[HSE06] ordered Ba3Mo0.5W0.5O6 [R-3, #148], (10-10) in-plane biaxial strain of +1%: computed bandgap = 3.98 eV
[PET-OMat-S (machine-learned potential)] CoRuZrGe [F-43m, #216] (remark: without LO-TO splitting): highest-frequency Γ mode without LO–TO splitting = 216 cm-1
[rSCAN] PtNi2Ti [P4/mmm, #123], (001) in-plane biaxial strain of -1.5%: Fermi velocity averaged over the Fermi surface = 2.949 10⁵ m/s
[r²SCAN] Fe5CoRh2 [I4/mmm], -1.5% biaxial strain in the (001) plane: magnetization M = 2.33 Bohr magnetons per atom
[HSE06] scandium orthophosphate (ScPO4) [P6222, #180], using the AlPO4 cell parameters: computed bandgap = 7.09 eV; vs experimental value: unstrained ScPO4 (I41/amd): band gap 7.2 eV
[r2SCAN+D3(BJ)+SOC] Ru8W [I4/mmm, #139], under +4.5% shear between [001] and [110]: DOS near EF (about ±0.2 eV) = 1.054 states/eV per atom
[r²SCAN] Sb4Ta2O11 [P-1, #2], (001) in-plane biaxial strain of +1.5% (remark: doubtful): effective mass of electrons = 0.99 m0
[LDA] alpha-Al4SiC4: computed direct gap Eg,dir = 1.822 eV; vs experimental value: smallest direct gap 3.2 eV (hexagonal wurtzite-type Al4SiC4, phase modulated spectroscopic ellipsometry)
[HSE06] Sb2InSn [P4/mmm, #123] (remark: doubtful: the k-mesh, or the interpolation on it, may be too coarse): DOS near EF (about ±0.2 eV) = 0.471 states/eV per atom, Fermi velocity averaged over the Fermi surface = 8.864 10⁵ m/s
[r²SCAN] HgZnCuBSe4 [I-4, #82], -1% [100] uniaxial strain: directionally averaged hole effective mass (harmonic mean) = 0.250 m0, strain energy per atom = 0.400 meV atom⁻¹, σ (uniaxial, tension positive) = -0.578 GPa
[rev-vdW-DF2] CuAu I, (100) in-plane biaxial strain of -3% (remark: doubtful): strain energy per atom = 7.888 meV atom⁻¹
[r²SCAN] Ni3CoSi8 [Cmmm, #65], (010) in-plane biaxial strain of +2.25%, no out-of-plane cell relaxation: DOS near EF (about ±0.4 eV) = 0.191 states/eV per atom, average in-plane normal stress (+ tensile, − compressive) = 7.464 GPa
[vdW-DF2] RhTeBr [P3m1, #156]: E_form = -0.57 eV per atom
[PBEsol] GaCuOSe [P3m1, #156]: volume per atom = 16.7 Å3/atom
[HSE06] Al5BNP3As2 [Pm, #6]: effective mass of electrons = 0.36 m0
[PBEsol] GaHf2N [R3m, #160]: volume per atom = 15.1 Å3/atom